Simulation summary

## Ti3MoN2 [Imm2, No. 44], (010) surface plane, d_slab = 4.1 Å
DFT-PBEsol results
density of states within about 0.2 eV of the Fermi level: 0.989 states/eV per atom

## fergusonite yttrium orthoniobate [C2/c, No. 15]
revTPSS results
calculated band gap: 3.80 eV
lab value: band gap 4.55 eV (monoclinic fergusonite, powder, UV-vis diffuse reflectance)

## GeSb2Te4 [R-3m]
DFT-PBE results
volume: 30.8 Å³ per atom

## Sc2BiAlO6 [R-3]
DFT-PBE results
volume: 12.7 Å³ per atom

## SnGe2N4 [P2_1/m, No. 11], Al dopant on a Ge site (site 2 of 2), 1 of 8 replaced
mBJ results
net spin moment of the cell: 1 μB
largest spin moment on one atom: 0.557 μB

## MgZn2O3 [P3m1, No. 156], Cu dopant on a Mg site (site 1 of 2), 1 of 6 replaced
DFT-r2SCAN results
remark: doubtful: it includes the strain energy of another functional's geometry
substitution energy: 5.06 eV

## LaCrGe3 [P63/mmc]
SCAN results
density of states within about 0.4 eV of the Fermi level: 0.402 states/eV per atom
spin polarisation near the Fermi level: -5.54 %
largest spin moment on one atom: 1.780 μB
lab value: ordered moment 1.25 μB (hexagonal BaNiO3-type, for Cr)

## ordered Mg0.5Hg0.5Se0.5Te0.5 [P3m1, No. 156], neutral Se antisite on the Te site, periodic cell with 36 atoms
DFT-PBEsol results
mean outward shift of the defect site's first shell of neighbours: -0.150 Å
largest shift of a host atom: 0.181 Å

## MnFePdNi [P4mm], (110) surface, 5.7 Å film
PW91 results
density of states within about 0.2 eV of the Fermi level: 0.748 states/eV per atom
spin polarisation near the Fermi level: -54.24 %
largest spin moment on one atom: 4.225 μB

## Ga3AsSb2 [P3m1, No. 156], S dopant on a Sb site (site 1 of 2), +3% (0001) biaxial strain ({111} of the parent cubic lattice), 1 out of 8 replaced
DFT-r2SCAN results
remark: doubtful
density of states within about 0.4 eV of the Fermi level: 0.114 states/eV per atom

## AlBN2, nanosheet
PET-OMat-S (machine-learned potential) results
remark: doubtful: the cell and its end members may not have kept one structure
energy of mixing from BN and AlN as such sheets: 268.9 meV/atom

## ordered Si0.5Ge0.5 [Pmm2, No. 25], (010) surface plane, H-capped slab of thickness 13.9 Å
DFT-PBE results
distance between the film's outermost nuclei other than H: 11.89 Å
shortest distance between two atoms other than H: 2.361 Å

## anatase-type ZrO2 [I41/amd]
DFT-HSE06 results
calculated band gap: 5.50 eV
lab value: ZrO2 (P21/c): band gap 5.5 eV

## TiSnSe4 [P-3m1], Sb substituting for Se (next to 3 Ti), 1 in 16
vdW-DF-cx results
density of states within about 0.4 eV of the Fermi level: 0.326 states/eV per atom

## Mg2H2O3 [P-3m1, No. 164], nanosheet, thickness of 2 layers
rev-vdW-DF2 results
ionization potential: 3.97 eV

## SnCSi [P3m1], (11-20) surface, 7.3 Å film
DFT-PBEsol results
electron affinity: 4.58 eV

## Cs3As2I9 [P-3m1, No. 164]
DFT-PBE results
volume: 45.7 Å³ per atom

## AgAl [R-3m, No. 166], (11-20) surface plane, d_slab = 13.3 Å
r2SCAN+SOC results
calculated band gap: 0.00 eV

## NbReSi [P31m, No. 157], As dopant on a Si site (6-fold site), 1 of 9 replaced
AM05 results
density of states within about 0.4 eV of the Fermi level: 0.513 states/eV per atom

## ordered Ta0.5Nb0.5C [P4/mmm, No. 123], (110) surface plane, d_slab = 4.4 Å
DFT (LDA) results
remark: doubtful
density of states within about 0.2 eV of the Fermi level: 0.401 states/eV per atom

## D022 niobium trialuminide, (100) surface plane, d_slab = 7.7 Å
DFT-r2SCAN results
surface energy: 2.19 J/m²

## Zr2Au [I4/mmm, No. 139], Ga dopant on an Au site, 1 of 9 replaced
DFT-PBE results
density of states within about 0.4 eV of the Fermi level: 0.744 states/eV per atom

## palladium, (110) surface plane, d_slab = 5.5 Å
DFT (LDA) results
work function: 5.29 eV
lab value: work function 5.2 eV ((110) face)

## ordered In0.5Ga0.5As0.5Sb0.5 [P3m1, No. 156], neutral Ga vacancy defect (next to 4 As), periodic cell with 32 atoms
DFT-PBE results
remark: doubtful
net spin moment of the cell: 0.313 μB
largest spin moment on one atom: 0.030 μB